Calculated properties

BaCu2GeS4 (space group I222)
functional: HSE06
theoretical smallest valence-to-conduction band separation at the same k-point: 1.62 eV
lab value: BaCu2GeS4 (P3121): band gap 2.49 eV (UV-vis diffuse reflectance)

MnTi3O6 (space group P1)
functional: r2SCAN+U
theoretical smallest valence-to-conduction band separation at the same k-point: 0.77 eV

PbMg2I6 (space group P-31m)
functional: HSE06+D3
theoretical smallest valence-to-conduction band separation at the same k-point: 3.53 eV
D_calc: 5.28 g/cm3
energy relative to competing phases: 54 meV per atom

Rb2K2PdH4 (space group I4/mmm)
functional: HSE06
theoretical smallest valence-to-conduction band separation at the same k-point: 2.04 eV

famatinite (Cu3SbS4)
functional: HSEsol
theoretical smallest valence-to-conduction band separation at the same k-point: 0.77 eV
theoretical energy gap including spin-orbit interaction: 0.76 eV
D_calc: 4.82 g/cm3
energy relative to competing phases: -32 meV per atom
lab value: band gap 0.74 eV (famatinite, 298 K), density 4.635 g/cm³ (famatinite, 300 K)

Rb2SCl6 (space group Fm-3m)
functional: HSE06
theoretical smallest valence-to-conduction band separation at the same k-point: 3.01 eV

CuInGeSe4 (space group I-4)
functional: HSE06
theoretical smallest valence-to-conduction band separation at the same k-point: 1.74 eV

orthorhombic InS (space group Pnnm)
functional: HSE06
theoretical smallest valence-to-conduction band separation at the same k-point: 2.42 eV
lab value: smallest direct gap 2.58 eV (orthorhombic, single crystal, 10 K, optical absorption)

BiAlCl6 (space group P21)
functional: HSE06
theoretical smallest valence-to-conduction band separation at the same k-point: 4.72 eV

NaAgAl2S4 (space group I-4)
functional: HSE06
theoretical smallest valence-to-conduction band separation at the same k-point: 3.83 eV

WMoSe2S2 (space group P-6m2)
functional: HSE06
theoretical smallest valence-to-conduction band separation at the same k-point: 1.47 eV
lab value: WMoSe2S2 (alloy, P63/mmc): optical gap 1.74 eV (nanostructure, UV-Vis absorbance)

La2SeS2 (space group Pnma)
functional: HSE06
theoretical smallest valence-to-conduction band separation at the same k-point: 1.47 eV

Cs2AgNbSe4 (space group Fddd)
functional: HSE06
theoretical smallest valence-to-conduction band separation at the same k-point: 2.80 eV

AgBiSe2 (space group P3m1)
functional: HSE06
theoretical smallest valence-to-conduction band separation at the same k-point: 1.21 eV

VO (space group C2/m)
functional: r2SCAN+U
theoretical smallest valence-to-conduction band separation at the same k-point: 2.57 eV

HgTe (space group C2/c)
functional: HSE06
theoretical smallest valence-to-conduction band separation at the same k-point: 1.29 eV
lab value: HgTe (F-43m): band gap 0.0 eV (300 K)

(NH4)2B4O7·H2O (space group Fdd2)
functional: HSE06
theoretical smallest valence-to-conduction band separation at the same k-point: 6.45 eV

KSr3GeCl3 (space group I4132)
functional: HSEsol
theoretical smallest valence-to-conduction band separation at the same k-point: 0.75 eV
D_calc: 3.23 g/cm3
energy relative to competing phases: 56 meV per atom

CrSbSe3 (space group Pnma)
functional: HSE06
theoretical smallest valence-to-conduction band separation at the same k-point: 1.55 eV

NaAgS (space group C2/m)
functional: HSE06
theoretical smallest valence-to-conduction band separation at the same k-point: 1.51 eV

Li4AlTaN4 (space group P2/m)
functional: HSE06
theoretical smallest valence-to-conduction band separation at the same k-point: 2.39 eV
D_calc: 5.51 g/cm3
energy relative to competing phases: 137 meV per atom

La2CoVO6 (space group P21/c)
functional: r2SCAN+U
theoretical smallest valence-to-conduction band separation at the same k-point: 1.18 eV

MnSb2F12 (space group P-1)
functional: r2SCAN+U+rVV10
theoretical smallest valence-to-conduction band separation at the same k-point: 3.49 eV

HgIn2SiTe4 (space group I-42m)
functional: HSE06
theoretical smallest valence-to-conduction band separation at the same k-point: 0.18 eV

(C4H8O2)(Cl2) (space group C2/m)
functional: revPBE+D3
theoretical smallest valence-to-conduction band separation at the same k-point: 2.13 eV

Ca2FeO3Cl (space group P4/nmm)
functional: PBE
theoretical smallest valence-to-conduction band separation at the same k-point: 1.09 eV
lab value: band gap 2.19 eV (ellipsometry)

ZrNI (space group P4/nmm)
functional: HSE06
theoretical smallest valence-to-conduction band separation at the same k-point: 2.75 eV

Cs2AgAuS2 (space group C2/m)
functional: HSE06
theoretical smallest valence-to-conduction band separation at the same k-point: 3.11 eV

KAgO2 (space group Cmcm)
functional: HSE06
theoretical smallest valence-to-conduction band separation at the same k-point: 3.20 eV
D_calc: 3.86 g/cm3
energy relative to competing phases: 63 meV per atom

LiMnP (space group Pnma)
functional: r2SCAN
theoretical smallest valence-to-conduction band separation at the same k-point: 1.02 eV

TcCl2F2 (space group P-421m)
functional: HSE06
theoretical smallest valence-to-conduction band separation at the same k-point: 2.89 eV

rock-salt LiBr
functional: HSE06
theoretical smallest valence-to-conduction band separation at the same k-point: 6.21 eV
lab value: band gap 7.6 eV (rock salt, mostly low-temperature values)